{"formula": "silver chromite", "sg": "R-3m, rhombohedral", "case": "in the NaCrO2 lattice", "xc": "DFT (PBEsol)", "wavenumber of the lowest-lying optical phonon at the Brillouin zone centre (negative if imaginary) [cm-1]": 53.90}
{"formula": "Ge2Si", "sg": "C2/m, monoclinic", "xc": "DFT (PBE)", "wavenumber of the lowest-lying optical phonon at the Brillouin zone centre (negative if imaginary) [cm-1]": 85.13}
{"formula": "hafnium mononitride", "sg": "P63/mmc, hexagonal", "case": "uniaxially strained by +1.6% along [0001]", "xc": "PET-MAD-S 1.6 (machine-learned potential)", "wavenumber of the lowest-lying optical phonon at the Brillouin zone centre (negative if imaginary) [cm-1]": 127.6}
{"formula": "w-boron nitride", "sg": "P63mc, hexagonal", "case": "uniaxially strained by -3% along [11-20]", "xc": "DFT (PBEsol)", "wavenumber of the lowest-lying optical phonon at the Brillouin zone centre (negative if imaginary) [cm-1]": 467.9, "orientationally averaged electronic relative permittivity εr,∞": 4.637, "measured": "unstrained BN (F-43m): electronic permittivity 4.46"}
{"formula": "As4O4SeTe", "sg": "C2/m, monoclinic", "xc": "MACE-MPA-0 (machine-learned potential)", "wavenumber of the lowest-lying optical phonon at the Brillouin zone centre (negative if imaginary) [cm-1]": -210.3}
{"formula": "MoWSe4", "case": "2D sheet, in-plane εxx = εyy = +2%", "xc": "DFT (PBEsol)", "wavenumber of the lowest-lying optical phonon at the Brillouin zone centre (negative if imaginary) [cm-1]": 96.76}
{"formula": "ScTaO4", "sg": "P-4m2", "xc": "DFT (PBEsol)", "wavenumber of the lowest-lying optical phonon at the Brillouin zone centre (negative if imaginary) [cm-1]": -128.7}
{"formula": "SnNiCuAg", "sg": "F-43m, cubic", "xc": "DFT (PBE)", "wavenumber of the lowest-lying optical phonon at the Brillouin zone centre (negative if imaginary) [cm-1]": 109.2}